Compound; Symmetry; Theory; Result; lab value
Ge3ScTe6; P21/m; Boltzmann equation in r2SCAN+rVV10; "fraction of the phonon thermal conductivity carried by interband tunneling at room temperature (r2SCAN BTE) 13.00 %; ⟨Γ/ω⟩ (phonon BTE, r2SCAN, 300 K) 2.80 %"; -
Cd2HgSSe2; Cmc21; Boltzmann equation in r2SCAN+rVV10; "fraction of the phonon thermal conductivity carried by interband tunneling at room temperature (r2SCAN BTE) 11.00 %; highest-to-lowest directional ratio of lattice thermal conductivity κl at room temperature obtained by solving the BTE with r2SCAN force constants 1.28; smallest eigenvalue of the κL tensor at room temperature (r2SCAN-BTE) 0.83 W/m-K; ⟨Γ/ω⟩ (phonon BTE, r2SCAN, 300 K) 3.70 %; average κL at room temperature (BTE, r2SCAN) 0.95 W/m-K"; -
CaMgNbO6Sm; Pc; Boltzmann equation in r2SCAN; "fraction of the phonon thermal conductivity carried by interband tunneling at room temperature (r2SCAN BTE) 14.43 %; highest-to-lowest directional ratio of lattice thermal conductivity κl at room temperature obtained by solving the BTE with r2SCAN force constants 1.19; smallest eigenvalue of the κL tensor at room temperature (r2SCAN-BTE) 3.07 W/m-K; ⟨Γ/ω⟩ (phonon BTE, r2SCAN, 300 K) 2.45 %; average κL (r2SCAN, 300 K) 3.4 W/m-K"; -
mullite-type Bi2Fe4O9; -; Boltzmann equation in r2SCAN; "fraction of the phonon thermal conductivity carried by interband tunneling at room temperature (r2SCAN BTE) 13.15 %; ⟨Γ/ω⟩ (phonon BTE, r2SCAN, 300 K) 3.03 %"; -
AgGaTeSe; I212121; Boltzmann equation in r2SCAN+rVV10; "fraction of the phonon thermal conductivity carried by interband tunneling at room temperature (r2SCAN BTE) 20.31 %; highest-to-lowest directional ratio of lattice thermal conductivity κl at room temperature obtained by solving the BTE with r2SCAN force constants 1.11; smallest eigenvalue of the κL tensor at room temperature (r2SCAN-BTE) 0.58 W/m-K; ⟨Γ/ω⟩ (phonon BTE, r2SCAN, 300 K) 5.84 %; direction-averaged lattice thermal conductivity κL at room temperature from dispersion-corrected r2SCAN 0.599 W/m-K"; -
AsBi3Mo2O12; P1; Boltzmann equation in r2SCAN; "fraction of the phonon thermal conductivity carried by interband tunneling at room temperature (r2SCAN BTE) 23.65 %; highest-to-lowest directional ratio of lattice thermal conductivity κl at room temperature obtained by solving the BTE with r2SCAN force constants 1.34; smallest eigenvalue of the κL tensor at room temperature (r2SCAN-BTE) 1.47 W/m-K; ⟨Γ/ω⟩ (phonon BTE, r2SCAN, 300 K) 3.24 %; average κL at room temperature (BTE, r2SCAN) 1.72 W/m-K"; -
CsTe2O6; R-3m; Boltzmann equation in r2SCAN; "fraction of the phonon thermal conductivity carried by interband tunneling at room temperature (r2SCAN BTE) 15.35 %; ratio of the largest to the smallest principal lattice thermal conductivity at room temperature calculated with r2SCAN 1.04; lowest directional κL at room temperature (r2SCAN) 2.45 W/m-K; mean phonon Γ/ω (r2SCAN, 300 K) 2.4 %; average κL at room temperature (BTE, r2SCAN) 2.48 W/m-K"; -
EuBr2; Pnnm; Boltzmann equation in r2SCAN; "fraction of the phonon thermal conductivity carried by interband tunneling at room temperature (r2SCAN BTE) 18.62 %; ⟨Γ/ω⟩ (phonon BTE, r2SCAN, 300 K) 6.60 %"; -
HgTe2Zn; I-42d; Boltzmann equation in r2SCAN+rVV10; "fraction of the phonon thermal conductivity carried by interband tunneling at room temperature (r2SCAN BTE) 8.21 %; highest-to-lowest directional ratio of lattice thermal conductivity κl at room temperature obtained by solving the BTE with r2SCAN force constants 1.04; smallest eigenvalue of the κL tensor at room temperature (r2SCAN-BTE) 1.05 W/m-K; ⟨Γ/ω⟩ (phonon BTE, r2SCAN, 300 K) 4.10 %; average κL at room temperature (BTE, r2SCAN) 1.07 W/m-K"; -
BiFSe2Sr; P4/nmm; Boltzmann equation in r2SCAN+rVV10; "fraction of the phonon thermal conductivity carried by interband tunneling at room temperature (r2SCAN BTE) 11.92 %; ⟨Γ/ω⟩ (phonon BTE, r2SCAN, 300 K) 4.71 %; average κL at room temperature (BTE, r2SCAN) 1.86 W/m-K"; -
hexagonal FeInO3; -; Boltzmann equation in r2SCAN; "fraction of the phonon thermal conductivity carried by interband tunneling at room temperature (r2SCAN BTE) 1.61 %; ⟨Γ/ω⟩ (phonon BTE, r2SCAN, 300 K) 1.61 %"; -
Mn2S4Tl; P2/m; Boltzmann equation in r2SCAN; "fraction of the phonon thermal conductivity carried by interband tunneling at room temperature (r2SCAN BTE) 16.65 %; ⟨Γ/ω⟩ (phonon BTE, r2SCAN, 300 K) 6.44 %"; -
BeS5Zn4; I-4m2; Boltzmann equation in r2SCAN; "fraction of the phonon thermal conductivity carried by interband tunneling at room temperature (r2SCAN BTE) 0.80 %; highest-to-lowest directional ratio of lattice thermal conductivity κl at room temperature obtained by solving the BTE with r2SCAN force constants 1.35; smallest eigenvalue of the κL tensor at room temperature (r2SCAN-BTE) 15.91 W/m-K; ⟨Γ/ω⟩ (phonon BTE, r2SCAN, 300 K) 1.20 %; average κL (r2SCAN, 300 K) 19.7 W/m-K"; -
AgGaSe4Zn2; I-42m; Boltzmann equation in r2SCAN; "fraction of the phonon thermal conductivity carried by interband tunneling at room temperature (r2SCAN BTE) 3.87 %; highest-to-lowest directional ratio of lattice thermal conductivity κl at room temperature obtained by solving the BTE with r2SCAN force constants 1.06; smallest eigenvalue of the κL tensor at room temperature (r2SCAN-BTE) 3.01 W/m-K; ⟨Γ/ω⟩ (phonon BTE, r2SCAN, 300 K) 2.14 %; average κL at room temperature (BTE, r2SCAN) 3.14 W/m-K"; -
HgBeTe2; I-42d; Boltzmann equation in r2SCAN; "fraction of the phonon thermal conductivity carried by interband tunneling at room temperature (r2SCAN BTE) 5.29 %; highest-to-lowest directional ratio of lattice thermal conductivity κl at room temperature obtained by solving the BTE with r2SCAN force constants 1.11; smallest eigenvalue of the κL tensor at room temperature (r2SCAN-BTE) 1.53 W/m-K; ⟨Γ/ω⟩ (phonon BTE, r2SCAN, 300 K) 2.48 %; average κL at room temperature (BTE, r2SCAN) 1.64 W/m-K"; -
BiIn2P; I-42d; Boltzmann equation in r2SCAN; "fraction of the phonon thermal conductivity carried by interband tunneling at room temperature (r2SCAN BTE) 1.15 %; ⟨Γ/ω⟩ (phonon BTE, r2SCAN, 300 K) 0.74 %"; -
NbSe4; P-1; Boltzmann equation in r2SCAN+rVV10; "fraction of the phonon thermal conductivity carried by interband tunneling at room temperature (r2SCAN BTE) 1.69 %; ⟨Γ/ω⟩ (phonon BTE, r2SCAN, 300 K) 1.34 %"; -
stannite Cu2CdSiTe4; I-42m; Boltzmann equation in r2SCAN; "fraction of the phonon thermal conductivity carried by interband tunneling at room temperature (r2SCAN BTE) 1.96 %; highest-to-lowest directional ratio of lattice thermal conductivity κl at room temperature obtained by solving the BTE with r2SCAN force constants 1.28; smallest eigenvalue of the κL tensor at room temperature (r2SCAN-BTE) 4.12 W/m-K; ⟨Γ/ω⟩ (phonon BTE, r2SCAN, 300 K) 1.50 %; average κL (r2SCAN, 300 K) 4.89 W/m-K"; -
Al3N4Y; Cm; Boltzmann equation in r2SCAN; "fraction of the phonon thermal conductivity carried by interband tunneling at room temperature (r2SCAN BTE) 0.00 %; highest-to-lowest directional ratio of lattice thermal conductivity κl at room temperature obtained by solving the BTE with r2SCAN force constants 2.26; smallest eigenvalue of the κL tensor at room temperature (r2SCAN-BTE) 19.08 W/m-K; ⟨Γ/ω⟩ (phonon BTE, r2SCAN, 300 K) 0.60 %; average κL (r2SCAN, 300 K) 28.4 W/m-K"; -
O7SeWZn2; P21; Boltzmann equation in r2SCAN; "fraction of the phonon thermal conductivity carried by interband tunneling at room temperature (r2SCAN BTE) 32.03 %; ratio of the largest to the smallest principal lattice thermal conductivity at room temperature calculated with r2SCAN 1.33; lowest directional κL at room temperature (r2SCAN) 1.01 W/m-K; mean phonon Γ/ω (r2SCAN, 300 K) 5.1 %; average κL at room temperature (BTE, r2SCAN) 1.13 W/m-K"; -
AsMg2P3Si2; C2; Boltzmann equation in r2SCAN; "fraction of the phonon thermal conductivity carried by interband tunneling at room temperature (r2SCAN BTE) 0.53 %; ratio of the largest to the smallest principal lattice thermal conductivity at room temperature calculated with r2SCAN 1.21; lowest directional κL at room temperature (r2SCAN) 18.42 W/m-K; mean phonon Γ/ω (r2SCAN, 300 K) 0.6 %; average κL at room temperature (BTE, r2SCAN) 19.91 W/m-K"; -
kesterite CZGS; I-4; Boltzmann equation in r2SCAN; "fraction of the phonon thermal conductivity carried by interband tunneling at room temperature (r2SCAN BTE) 1.72 %; ratio of the largest to the smallest principal lattice thermal conductivity at room temperature calculated with r2SCAN 1; lowest directional κL at room temperature (r2SCAN) 8.21 W/m-K; mean phonon Γ/ω (r2SCAN, 300 K) 2.9 %; average κL at room temperature (BTE, r2SCAN) 8.23 W/m-K"; -
AgIn5Te8; P-42m; Boltzmann equation in r2SCAN; "fraction of the phonon thermal conductivity carried by interband tunneling at room temperature (r2SCAN BTE) 4.24 %; highest-to-lowest directional ratio of lattice thermal conductivity κl at room temperature obtained by solving the BTE with r2SCAN force constants 1.90; smallest eigenvalue of the κL tensor at room temperature (r2SCAN-BTE) 1.20 W/m-K; mean phonon Γ/ω (r2SCAN, 300 K) 1.6 %; average κL (r2SCAN, 300 K) 1.91 W/m-K"; thermal conductivity 1.08 W/(m K) (polycrystal, 295 K, laser flash)
Al2CS; I-42d; Boltzmann equation in r2SCAN; "fraction of the phonon thermal conductivity carried by interband tunneling at room temperature (r2SCAN BTE) 0.40 %; highest-to-lowest directional ratio of lattice thermal conductivity κl at room temperature obtained by solving the BTE with r2SCAN force constants 1.12; smallest eigenvalue of the κL tensor at room temperature (r2SCAN-BTE) 62.20 W/m-K; ⟨Γ/ω⟩ (phonon BTE, r2SCAN, 300 K) 0.29 %; average κL at room temperature (BTE, r2SCAN) 64.62 W/m-K"; -